Computed values

HfSiC2 (P63mc); DFT (PBEsol); atomic volume 13.0 Å³ per atom
Al2AsSb (R3m); DFT-LDA (remark: without LO-TO splitting); highest Γ-point phonon frequency 364 cm-1
tetragonal barium acetylide (I4/mmm, #139); WC; atomic volume 22.3 Å³ per atom
NbAs (I41md); DFT (PBEsol); lattice parameter along the a axis 3.440 Å; unit cell dimension c 11.59 Å; density ρ 8.126 g/cm³; avg. NN distance rNN 2.603 Å [measured: a = 3.454, c = 11.684 Å (tetragonal, powder, 300 K, synchrotron XRD), density 7.93 g/cm³ (tetragonal)]
NiPt2Fe (P4/mmm, #123); EAM (force field); atomic volume 12.7 Å³ per atom
In5BN6 (Pmm2, #25); GFN1-xTB (tight binding) (remark: without LO-TO splitting); highest Γ-point phonon frequency 866 cm-1
Ba2BiTaS6 (Fm-3m); DFT (PBE); computed band gap Eg 1.08 eV
thortveitite-type zinc pyrovanadate, +3% (010) biaxial strain, out-of-plane dimension fixed; AM05+U; electron effective mass 1.32 m_e